DFT results

formula & space group & case & functional & remark & result & measured \\
\hline
Hg$_3$Zn$_3$Ni$_8$Ge$_2$ & Amm2, orthorhombic & - & DFT (LDA) & doubtful: it includes the strain energy of another functional's geometry & formation energy from the elements -0.06 eV/atom & - \\
Fe$_3$Si & P6$_3$/mmc, hexagonal & - & DFT (r2SCAN) & - & electronic density of states near the Fermi level (within about 0.2 eV) 0.558 states/eV per atom; spin polarization near the Fermi level -20.95 %; maximum atom-resolved spin moment 2.517 Bohr magnetons & Fe3Si (Cu2MnAl type, Fm-3m): ordered moment = 2.15 μB (for Fe, Fe II site) \\
Zn$_2$HgCd$_2$Se$_5$ (11$\bar{2}$0) surface & R3m, rhombohedral & t$_{film}$ = 8.3 Å & r2SCAN+D4 & doubtful: it includes the strain energy of another functional's geometry & surface energy σ 0.38 J/m² & - \\
ZnAg$_2$La (10$\bar{1}$0) surface & R$\bar{3}$m, rhombohedral & t$_{film}$ = 7.9 Å & HSEsol+SOC & doubtful: it includes the strain energy of another functional's geometry & surface energy σ 0.94 J/m² & - \\
epsilon-Co$_3$N & - & Fe atom occupying a Co lattice site, 1 out of 18 & BEEF-vdW & - & electronic density of states near the Fermi level (within about 0.4 eV) 1.204 states/eV per atom; spin polarization near the Fermi level -49.06 %; total magnetization of the cell 17.37 Bohr magnetons; maximum atom-resolved spin moment 2.122 Bohr magnetons & - \\
CdS & R3m, rhombohedral & P atom occupying a S lattice site (site 3 of 3), 1 out of 12 & sX-LDA & doubtful: a hybrid seldom loses a moment, so this one has probably kept a false state from its start & theoretical widest band gap in the vicinity of the Fermi level 1.373 eV; theoretical gap between the highest occupied and lowest unoccupied levels 0.000 eV; total magnetization of the cell 0.000 Bohr magnetons; maximum atom-resolved spin moment 0.000 Bohr magnetons & undoped CdS (P63mc): band gap = 2.42 eV \\
Al$_5$Pt$_{11}$ & P2/m, monoclinic & neutral Pt vacancy defect (site 5 of 7), cell size N$_{atoms}$ = 32 & hybrid DFT (HSE06) & - & electronic density of states near the Fermi level (within about 0.4 eV) 0.287 states/eV per atom & - \\
PtNa$_2$S$_2$ (100) surface & Cmc2$_1$, orthorhombic & t$_{film}$ = 5.3 Å & hybrid DFT (HSE06) & doubtful: the k-mesh, or the interpolation on it, may be too coarse & theoretical band gap 0.26 eV & - \\